First-principles data

EuAg4Au in Cmmm
functional: MACE-MPA-0 (machine-learned potential)
atomic volume: 22 Å^3/atom

YAl3PN3 in No. 8
functional: PBE
atomic volume: 14 Å^3/atom

HgZn4Se4Te in No. 44
functional: Stillinger-Weber (force field)
atomic volume: 25 Å^3/atom

zinc-blende HgSe in F-43m
functional: PBEsol
atomic volume: 29 Å^3/atom
experiment: volume = 28.15 Å³/atom (diffraction)

Na3Au in No. 225
functional: r2SCAN
atomic volume: 24 Å^3/atom

Cu3Au-type MnPt3
functional: PBEsol
atomic volume: 14 Å^3/atom
experiment: volume = 14.80 Å³/atom (diffraction)

InGa2Al9N12 in No. 157
functional: PET-MAD-S 1.6 (machine-learned potential)
atomic volume: 11 Å^3/atom

β-quartz GeO2 in P6222
functional: MACE-MPA-0+D3(BJ) (machine-learned potential)
atomic volume: 17 Å^3/atom
experiment: GeO2 (P42/mnm): volume = 9.21 Å³/atom (diffraction)

AgAu4In5 in No. 6
functional: PET-MAD-S 1.6 (machine-learned potential)
atomic volume: 22 Å^3/atom

wolframite-type ScNbO4
functional: PBE
atomic volume: 12 Å^3/atom

MgAgSb in F-43m
functional: PBEsol
atomic volume: 23 Å^3/atom
experiment: MgAgSb (I-4c2): volume = 22.27 Å³/atom (diffraction)

Fe3Ni in No. 65
functional: PET-OMat-S (machine-learned potential)
atomic volume: 11 Å^3/atom

CoCuRh4O8 in F-43m
functional: CHGNet 0.3.0 (machine-learned potential)
atomic volume: 11 Å^3/atom

CoCu in P-3m1
functional: PBEsol
atomic volume: 11 Å^3/atom

NaTaO3 in No. 161
functional: CHGNet 0.3.0 (machine-learned potential)
atomic volume: 12 Å^3/atom
experiment: NaTaO3 (Pnma): volume = 11.74 Å³/atom (diffraction)

WSSe in R3m
functional: PET-MAD-S 1.6+D3(BJ) (machine-learned potential)
atomic volume: 19 Å^3/atom

rhombohedral Bi2Se3 in R-3m
functional: SevenNet-l3i5+D3(BJ) (machine-learned potential)
atomic volume: 28 Å^3/atom
experiment: volume = 28.38 Å³/atom (diffraction)

Ir3Te2Se4 in No. 8
functional: PBEsol
atomic volume: 20 Å^3/atom

InGa2PSb2 in No. 119
functional: PET-OMat-S (machine-learned potential)
atomic volume: 29 Å^3/atom

ordered InP0.25As0.75 in No. 6
functional: GFN1-xTB (tight binding)
atomic volume: 28 Å^3/atom

HgZnSeTe in No. 156
functional: Stillinger-Weber (force field)
atomic volume: 28 Å^3/atom

orthorhombic NiGe
functional: r2SCAN
atomic volume: 13 Å^3/atom
experiment: volume = 13.40 Å³/atom (diffraction)

ordered ZrSe1.25S0.75 in No. 1
functional: PET-MAD-S 1.6 (machine-learned potential)
atomic volume: 23 Å^3/atom

Mn2RuGe in F-43m
functional: SevenNet-l3i5 (machine-learned potential)
atomic volume: 13 Å^3/atom